compound & space group & system & functional & result & lab value \\
\hline
tetragonal LiCdPTe$_{4}$ & I-4 & - & PBEsol & Debye temperature from elastic wave velocities 116.0 K & - \\
monoclinic Rb$_{2}$CAs$_{2}$ & C2/m & - & HSE06 & theoretical bandgap 1.99 eV & - \\
ZrSn3S6Se2 & R-3m & - & PET-MAD-S 1.6 (machine-learned potential) & atomic volume 24.7 Å³ per atom & - \\
rhombohedral TlSiP & R3m & constrained to the AlSiP lattice & HSE06 & theoretical smallest valence-to-conduction band gap at the same k-point 0.891 eV & - \\
rhombohedral Mg$_{2}$Zn$_{3}$SSe$_{4}$ & R3m & - & PBEsol & atomic volume 23.1 Å³ per atom & - \\
rhombohedral Cd$_{4}$HgTe$_{5}$ & R3m & sheared by +3% between the [11-20] and [0001] axes & PBEsol & wavenumber of the lowest-lying optical phonon at the Brillouin zone centre (negative if imaginary) 17.66 cm^-1 & - \\
tetragonal HfPdZnSi$_{2}$ & I-4m2 & - & optB88-vdW & atomic volume 15.6 Å³ per atom & - \\
rhombohedral Ti$_{3}$O & R-3c & - & HSE06 & atomic volume 13.4 Å³ per atom & Ti3O (P-31c): volume 13.72 Å³/atom (diffraction) \\